wurtzite ZnSe in No. 186; PET-OMat-S (machine-learned potential); volume 23.7 Å³/atom; vs observed: volume = 22.39 Å³/atom (diffraction)
W2IrNi in No. 25; r2SCAN; energy of formation -0.10 eV/atom
Na4CuNCl2 in No. 71; HSE12s; volume 21.8 Å³/atom
CsSn2F5 in No. 139; rev-vdW-DF2; mean electron mass 0.42 m_e
Cs2RbRhF6 in R-3; PBEsol; volume 19.4 Å³/atom
Ti4InC2P in No. 187; PBEsol; bulk modulus 159 GPa
CaAuCuGe2 in No. 119; r2SCAN+rVV10; volume 18.6 Å³/atom
ordered TaW0.5Mo0.5N2 in No. 25; TM; energy of formation -0.76 eV/atom
SrPb4Se4S in No. 71; PBEsol; longitudinal speed of sound in a polycrystal 3.498 km/s; transverse speed of sound in a polycrystal 1.954 km/s; elastic Debye temperature 212.8 K
Ca3AlO in Pm-3m, -0.5% uniaxial strain along [110]; PBEsol; lowest optical phonon at the zone centre (negative if imaginary) 147.3 cm⁻¹
NaGaS2 in No. 140; HISS; elastic constant C33 115.8 GPa; elastic constant C44 6.43 GPa; highest zone-centre vibration of the computed cell 408.6 cm⁻¹; Poisson's ratio (Hill average) 0.308
SrAu4P2 in No. 166; HSE06; energy of formation -0.27 eV/atom
TiPdGe in No. 189; r2SCAN-L; energy of formation -0.62 eV/atom
HfNiBi in No. 216, (110) plane strained biaxially by -1.5%; r2SCAN (remark: without LO-TO splitting); top optical phonon 199 cm-1
zinc-blende CdSe, +3% uniaxial deformation along [110]; PBE0 (remark: without LO-TO splitting); top optical phonon 163 cm-1; vs observed: unstrained CdSe (zincblende, F-43m): zone-centre TO phonon = 169 cm⁻¹ (300 K)
Sr2SbH in P4/nmm, on the lattice of Ca2SbH; HSE12; theoretical band gap 1.44 eV
NaAsS2 in Cc; LDA; shear modulus (Hill average) 12.06 GPa; Young's modulus (Hill average) 31.17 GPa; Poisson's ratio (Hill average) 0.292; longitudinal speed of sound in a polycrystal 3.601 km/s; transverse speed of sound in a polycrystal 1.952 km/s; elastic Debye temperature 234.1 K
La3SbAs2 in No. 71; PBEsol; density of states within about 0.4 eV of the Fermi level 0.204 states/eV per atom
WMo3S8 in P-6m2; HISS; theoretical smallest direct gap 1.948 eV
ScInTe2 in No. 194; HSE03 (remark: without LO-TO splitting); top optical phonon 256 cm-1
Mo3PtSe8 in No. 148; MACE-MPA-0 (machine-learned potential); elastic constant C44 62.93 GPa; Poisson's ratio (Hill average) 0.295; longitudinal speed of sound in a polycrystal 4.798 km/s; transverse speed of sound in a polycrystal 2.586 km/s; elastic Debye temperature 320.1 K
BaPtSnSi2 in No. 107; HSE12s; density of states within about 0.4 eV of the Fermi level 0.293 states/eV per atom; highest zone-centre vibration of the computed cell 299.7 cm⁻¹; energy of mixing from BaPtSn3 and BaPtSi3 in the I4mm structure 50.28 meV/atom
Sc4SiSeS2 in P2/m; r2SCAN; phonon-limited resistivity at 300 K 22.6 μΩ cm
β-Si3N4 in P63/m, -1% uniaxial strain along [0001]; PBEsol (remark: without LO-TO splitting); top optical phonon 1050 cm-1; vs observed: unstrained Si3N4 (P63/m): highest zone-centre phonon = 1047 cm⁻¹ (Raman)
TaIrAu in No. 44; SevenNet-0 (machine-learned potential) (remark: doubtful: it relaxed to a cell whose proportions differ from the given one's by over 8%); energy of formation -0.34 eV/atom
YSc2Ga2N5 in R-3m; PBEsol (remark: doubtful); mean lattice thermal conductivity at 300 K 5.256 W/(m K); lattice thermal conductivity along the c axis at 300 K 3.280 W/(m K); mean lattice thermal conductivity at 300 K with a single isotope of each element 5.273 W/(m K)
Pt6AuBi in Fm-3m; HISS; volume 16.3 Å³/atom
ScZnPO in No. 166; SCAN+rVV10; mean electron mass 1.00 m_e
Rb2ZrCl4Br2 in I4/m; r2SCAN (remark: doubtful); hole mass (harmonic mean over directions) 1.992 m_e
Al4N3As in P3m1, at 3 GPa; HSE06; theoretical band gap 0.00 eV
Ba3InN in Pm-3m; HSE06; theoretical band gap 0.00 eV
Pd2Te in No. 194; PBEsol; energy of formation -0.24 eV/atom